CdSiN2 (I-42d), +2.4% biaxial strain in the (001) plane, other dimensions held; HLE17; hole effective mass (harmonic mean over directions): 1.277 m₀
C6H10N2O4 (Ibam), under 1.5 GPa pressure; HSE06+D3(BJ); volume: 7.6 Å³/atom; vs experiment: C6H10N2O4 (Ibam) at ambient pressure: volume = 8.17 Å³/atom (293 K, diffraction)
As3In5N2 (R3m); PET-OMat-S (machine-learned potential); E_form: 0.08 eV/atom
InLaSr2Te4 (P2/m); B1WC; theoretical lowest direct bandgap: 1.338 eV
La2P2SSc4 (Cm); r2SCAN; theoretical band gap: 0.00 eV
IrPSb (P21/c), +1.6% equibiaxial strain in (001); r2SCAN; volume: 19.1 Å³/atom
AsCaFePRh (Imm2); PET-OMat-S (machine-learned potential); E_form: -0.76 eV/atom
SrMg2InGe (I4mm); r2SCAN; theoretical band gap: 0.00 eV